Simulation summary

When Y2Ti2O7 (Fd-3m) is measured, the volume is 11.70 Å³/atom (293 K, diffraction). According to r2SCAN+U, pyrochlore yttrium dititanate in Fd-3m has a volume per atom of 11.7 A^3/atom.
According to RPBE, the (110) surface plane of Ni2TiSn in Fm-3m has a *OH adsorption energy ΔE from RPBE of -1.11 eV, an E_ads(Cl) from RPBE of -1.86 eV and a difference in adsorption energy (Cl minus OH) calculated with the RPBE functional of -0.744 eV.
At the r2SCAN+rVV10 level, KGa3 in I-4m2 shows a K0 of 42 GPa.
At the r2SCAN level, Ti6C3N2H in C2/m shows a volume per atom of 9.8 A^3/atom.
At the r2SCAN level, an isolated P solute atom in Zr2GaC in P6_3/mmc shows a solution energy of P on the C site of -1.52 eV, a solution energy of P on the C site at saturation of 1.00 eV and a relaxation volume of P on the C site of 10.8 Å3.
At the HSE06 level, Ag2HgGeSe2S2 in Pc shows a calculated smallest valence-to-conduction band separation at the same k-point of 1.22 eV.
According to HSEsol, BaMg11Zn12Se24 in Pm has a calculated Eg (with SOC) of 2.65 eV, a mass per unit volume of 4.33 g/cm^3 and a ΔE vs. competing phases of 57 meV atom⁻¹.
At the G0W0@r2SCAN (with r2SCAN's spin-orbit coupling added) level, Ag8PbCd3Si4Te8Se8 in C2 shows a calculated minimum direct band gap (G0W0+SOC) of 1.49 eV and a calculated ΔEg (direct minus fundamental, SOC-corrected G0W0) of 0.00 eV.
According to PBEsol, the (105) surface of TiTa2C3 in Immm has a surface energy of 2.42 J/m2.
According to r2SCAN, GdFe4B in P6/mmm has a net magnetic moment μ of 0.23 μB per atom.
According to r2SCAN+U, CuNi9O10 in P-1 has a volume per atom of 9.2 A^3/atom.
As measured, ZnInGaO4 (R-3m) has a band gap of 3.27 eV (powder, optical gap). At the HSE06 level, ZnInGaO4 (indium gallium zinc oxide) in R3m shows a calculated smallest valence-to-conduction band separation at the same k-point of 3.05 eV.